{"formula": "NbMoGeSi3", "sg": "P4mm", "xc": "r2SCAN, with independent particles", "imaginary refractive index k of the film at 365 nm": 2.69, "film refractive index at 365 nm": 4.12}
{"formula": "Al₂TeO₆", "sg": "P4₂/mnm, No. 136", "case": "gap: G0W0", "xc": "MPB, on r2SCAN with the gap of G0W0@r2SCAN", "short-wavelength limit of anomalous group-velocity dispersion in a waveguide [nm]": 501}
{"formula": "MgGaON", "sg": "Pca2₁, No. 29", "xc": "r2SCANh", "net magnetization [Bohr magnetons per atom]": 0.00}
{"formula": "Mg6B2N", "sg": "P-6m2", "case": "(0001) surface", "xc": "DFT (r2SCAN)", "surface energy per unit area [J/m²]": 0.69}
{"formula": "CdZnS4", "sg": "P-4", "xc": "DFT (r2SCAN)", "theoretical density [g/cm³]": 3.88, "energy of cohesion [eV per atom]": 2.81}
{"formula": "In4Se3", "sg": "Pnma", "xc": "DFT (r2SCAN)", "net magnetization [Bohr magnetons per atom]": 0.00}
{"formula": "AgCu₂TaTeSe₃", "sg": "Cm, No. 8", "case": "gap: HSE06, wavelength: 193, period: 100, width: 30, height: 150", "xc": "Meep, on r2SCAN with the gap of HSE06", "WGP extinction ratio at 193 nm [dB]": 38.8, "transmittance of the wire-grid polariser at a wavelength of 193 nm [%]": 27}
{"formula": "HgZn2Te3", "sg": "Cmc21", "xc": "AMSET (on r2SCAN's bands)", "photodiode electron mobility μ_n [cm²/Vs]": 876.2, "μ_h (photodiode) [cm²/Vs]": 56.1}
{"formula": "cubic ZnSe", "case": "temperature: 300", "expt.": "thermal conductivity 18 W/(m K) (polycrystal, CVD)", "xc": "DFT (r2SCAN)", "largest principal value of the r2SCAN BTE lattice thermal conductivity tensor at room temperature [W/mK]": 19.69, "κ_L (avg., isotopically pure, 300 K, r2SCAN-BTE) [W/mK]": 20.92, "four-phonon contribution to the total scattering rate of heat-carrying phonons at room temperature (BTE, r2SCAN) [%]": 16.1, "cutoff MFP giving half of the total lattice thermal conductivity at room temperature by the BTE with the r2SCAN meta-GGA [nm]": 113.9, "BTE-calculated LTC along the a axis at room temperature using r2SCAN [W/mK]": 19.69, "κ_ph(300 K) parallel to b from the Peierls–Boltzmann equation at the r²SCAN level [W/mK]": 19.69}
{"formula": "Na₆Li₁₆CaP₈", "sg": "Fm3̄m, No. 225", "xc": "r2SCAN+rVV10", "K_0 [GPa]": 43}
{"formula": "K₈Al₂O₇", "sg": "P2₁/c, No. 14", "case": "temperature: 300", "xc": "Boltzmann equation in r2SCAN", "average frequency-normalised phonon linewidth at room temperature (Boltzmann transport, r2SCAN) [%]": 8.32}
{"formula": "AuIrS2", "sg": "R-3m", "xc": "hybrid DFT (HSE06)", "formation enthalpy [eV per atom]": -0.50}
{"formula": "HfOS", "sg": "R-3m", "xc": "r2SCAN+rVV10", "formation enthalpy [eV per atom]": -2.78}
{"formula": "chalcopyrite BeSnP₂", "xc": "DFT (r2SCAN)", "theoretical density [g/cm³]": 3.96, "formation energy ΔE_cp relative to the most competing phases [meV/atom]": 5, "energy of cohesion [eV per atom]": 3.75}
{"formula": "V₂Ir₂Ge₉", "sg": "Imm2, No. 44", "xc": "DFT (r2SCAN)", "theoretical density [g/cm³]": 7.28, "formation energy ΔE_cp relative to the most competing phases [meV/atom]": 80, "energy of cohesion [eV per atom]": 4.68}
{"formula": "Y₃Se₄", "sg": "Pm3̄m, No. 221", "case": "start: r²SCAN", "xc": "G0W0@r2SCAN", "G0W0 electron lifetime at 2 eV [fs]": 4.9, "inelastic mean free path (IMFP) of 2 eV electrons from G₀W₀ [nm]": 3.0, "τ_h at 2 eV (G₀W₀) [fs]": 17.3, "inelastic scattering length of holes at 2 eV in the G0W0 approximation [nm]": 6.8, "inelastic mean free path (IMFP) of 5 eV electrons from G₀W₀ [nm]": 1.1}
{"formula": "Ca2MgTe3", "sg": "P-3m1", "xc": "r2SCAN+rVV10", "theoretical density [g/cm³]": 4.51, "formation energy ΔE_cp relative to the most competing phases [meV/atom]": 26, "energy of cohesion [eV per atom]": 3.89}
{"formula": "TaNb₅InSb", "sg": "Cmmm, No. 65", "xc": "DFT (r2SCAN)", "theoretical density [g/cm³]": 9.86, "formation energy ΔE_cp relative to the most competing phases [meV/atom]": 40, "energy of cohesion [eV per atom]": 5.81, "electronic density of states at the Fermi level N(E_F) [per eV per atom]": 1.28}
{"formula": "BiZnO₃", "sg": "R3, No. 146", "case": "(011̄2) facet", "xc": "DFT (r2SCAN)", "surface energy per unit area [J/m²]": 0.52}
{"formula": "LiSi", "sg": "Fd3̄m, No. 227", "expt.": "LiSi (I41/a): volume 15.70 Å³/atom (293 K, diffraction)", "xc": "DFT (r2SCAN)", "mean atomic volume [Å³ per atom]": 14.9}
{"formula": "BaAs₂O₆", "sg": "P3̄1m, No. 162", "case": "(202̄1) facet", "xc": "DFT (r2SCAN)", "surface energy per unit area [J/m²]": 0.68}
{"formula": "AlBO₃", "sg": "C2/m, No. 12", "xc": "DD-RSH-CAM", "calculated difference between the lowest direct and fundamental band gaps (E_dir − E_g) in DD-RSH-CAM [eV]": 0.00}
{"formula": "Ag₂Mg₅Cd₃I₁₈", "sg": "P1, No. 1", "case": "(11̄1) facet", "xc": "r2SCAN+rVV10", "surface energy per unit area [J/m²]": 0.20}
{"formula": "CaSnN₂", "sg": "R3̄m, No. 166", "case": "carriers: electrons", "xc": "a thermal average over PBEsol's bands (fitted to HSE06's)", "m*_cond (electrons, HSE06 bands) [m0]": 0.214}